With PBE+D3(BJ), we obtain for TiSnS4 (P3m1) (remark: doubtful) a hole effective mass mh* harmonically averaged over directions of 0.764 mₑ.
Calculations on Ag1 K1 O6 Se1 (P312, no. 149) (P = 12 GPa) with mBJ yield an electron effective mass of 2.17 mₑ.
Calculations on Cd8S7Se (P3m1) (+4.5% uniaxial strain along [1-100], other dimensions held) with Stillinger-Weber (force field) yield a strain energy Es of 17.39 meV atom⁻¹ and a σ (uniaxial, tension positive) of 4.789 GPa.
With r2SCAN meta-GGA, we obtain for Ni2AlO4 (Fd-3m) a total magnetic moment per atom of 0.43 μB per atom.
With PBE+D3(BJ), we obtain for Hg1 Pb2 S2 Te1 (P3m1, no. 156) a heat of formation of -0.33 eV atom⁻¹.
Calculations on W4S3Se5 (P3m1) (P3m1 order with 25% unlike pairs) with DFT-LDA yield a computed Eg^dir of 0.615 eV.
With DFT (PBEsol), we obtain for Nb1 O5 Ta1 (Pmn2₁, no. 31) ((010) in-plane biaxial strain of +0.75%) a V/N of 14.0 A^3/atom.
With rev-vdW-DF2, we obtain for PtSnV2Se8 (P3m1) (-1% biaxial strain in the (0001) plane) a V/N of 21.9 A^3/atom.
Calculations on C1 N2 Ta3 (P6̄m2, no. 187) with LAK (remark: doubtful: it includes the strain energy of another functional's geometry) yield a heat of formation of -0.69 eV atom⁻¹.
Calculations on NiAg (P4/mmm) (on the lattice of NiCu) with DFT-LDA yield a total magnetic moment per atom of 0.00 μB per atom.
With PET-MAD-S 1.6 (machine-learned potential), we obtain for Ag1 Br2 K1 (P3̄m1, no. 164) (remark: without LO-TO splitting) an ω_max(Γ) of 153 cm⁻¹.
With GLLB-SC, we obtain for TiO2 (Pnma) (remark: doubtful) a hole effective mass mh* harmonically averaged over directions of 3.575 mₑ. Measurements on TiO2 (anatase, I41/amd) find a hole mass of 0.8 m_e (298 K).
With SevenNet-l3i5+D3(BJ) (machine-learned potential), we obtain for beta-Sb₂Te₃ (remark: doubtful: it relaxed to a cell whose proportions differ from the given one's by over 8%) a V/N of 30.6 A^3/atom. In experiments on Sb2Te3 (R-3m), the volume is 31.24 Å³/atom (diffraction).
With HSE06 hybrid DFT, we obtain for ScInAl2N4 (I-4) (+2.4% uniaxial strain along [001]) a computed band gap of 3.70 eV.
Calculations on Al1 Bi3 O6 (R3, no. 146) with DFT (PBE) yield a heat of formation of -1.52 eV atom⁻¹.
With SevenNet-0 (machine-learned potential), we obtain for Eu1 Nb2 O6 (P4/mmm, no. 123) a polycrystalline shear modulus in the Voigt-Reuss-Hill approximation of 50.25 GPa, an E_Hill of 137.4 GPa, an elastic stiffness coefficient c11 of 346.9 GPa, an elastic stiffness coefficient c12 of 50.76 GPa, an elastic stiffness coefficient c13 of 108.0 GPa and an elastic stiffness coefficient c33 of 335.5 GPa.
With PET-OMat-S (machine-learned potential), we obtain for Ge5 N8 Si1 (Cc, no. 9) (-2.4% (001) biaxial strain, out-of-plane dimension fixed) a strain energy Es of 19.30 meV atom⁻¹ and a mean in-plane stress σ∥ (positive = tensile) of -10.78 GPa.
With DFT (PBEsol), we obtain for N8 Sn3 Zr3 (R3̄m, no. 166) a polycrystalline shear modulus in the Voigt-Reuss-Hill approximation of 75.49 GPa, an E_Hill of 200.5 GPa, an elastic stiffness coefficient c11 of 310.0 GPa, an elastic stiffness coefficient c12 of 142.6 GPa and an elastic stiffness coefficient c13 of 132.3 GPa.
Calculations on CdIn2SiO6 (I4/m) with DFT-LDA yield a heat of formation of -1.80 eV atom⁻¹.
Calculations on Cd3 Mg1 S4 (Amm2, no. 38) ([001] axis strained uniaxially by -4.5%) with DFT-LDA yield a strain energy Es of 3.719 meV atom⁻¹ and a σ (uniaxial, tension positive) of -1.032 GPa.
Calculations on cubic perovskite PbSnO₃ (Pm3̄m, no. 221) with revPBE yield a V/N of 14.3 A^3/atom. In the lab, PbSnO3 (Fd-3m) shows a volume of 15.39 Å³/atom (diffraction).
With PET-OMAD-S (machine-learned potential), we obtain for Ca1 O8 Pt3 Sr1 (R3m, no. 160) ([112̄0] axis strained uniaxially by -2.4%) a V/N of 13.5 A^3/atom.
Calculations on Bi2 Ga1 In1 (R3m, no. 160) with DFT (PBEsol) yield a V/N of 35.4 A^3/atom.
Calculations on Pt4TiSi3 (Pm) with WC yield a V/N of 15.5 A^3/atom.
With r2SCAN meta-GGA, we obtain for sinoite (Si₂N₂O) a V/N of 11.9 A^3/atom. Experiment gives Si2N2O (Cmc21) a volume of 11.76 Å³/atom (diffraction).
Calculations on Sc6FeSb2 (P-62m) (-3% biaxial strain in the (0001) plane, other dimensions held) with PET-OMAD-S (machine-learned potential) yield a strain energy Es of 23.57 meV atom⁻¹ and a mean in-plane stress σ∥ (positive = tensile) of -6.308 GPa.
Calculations on Mo3 Re1 S6 Se2 (Cm, no. 8) ((100) in-plane biaxial strain of -2.25%) with PBE+D3(BJ) yield an a-axis length of 25.28 Å, a cell length b of 3.088 Å, a c lattice constant of 5.387 Å, a volumetric mass density of 6.655 g/cm³, a mean NN distance of 2.404 Å and a d_min(Re–first shell) of 2.367 Å.
With DFT (PBE), we obtain for Mg1 O6 Zn5 (P4̄m2, no. 115) a computed Eg^dir of 0.939 eV.
With PBE+D3(BJ), we obtain for O4 S1 Zn2 (P2/c, no. 13) ((001) in-plane biaxial strain of +1.5%) an electron effective mass of 0.39 mₑ.
With DFT (PBEsol), we obtain for Al2 Ni1 (I4/mmm, no. 139) ((001) in-plane biaxial strain of +0.5%) a lowest q = 0 optical phonon frequency ν_opt (minus sign if imaginary) of 203.3 cm⁻¹.
Calculations on Ce1 La1 Ru4 (F4̄3m, no. 216) (P = 4 GPa) with DFT (PBE) (remark: doubtful) yield a D(E) averaged from about 0.2 eV below to about 0.2 eV above EF of 0.957 states/eV per atom.
With DFT (PBEsol), we obtain for C1 Mo1 Si1 (I4mm, no. 107) ((001) in-plane biaxial strain of -1.6%) a V/N of 11.1 A^3/atom.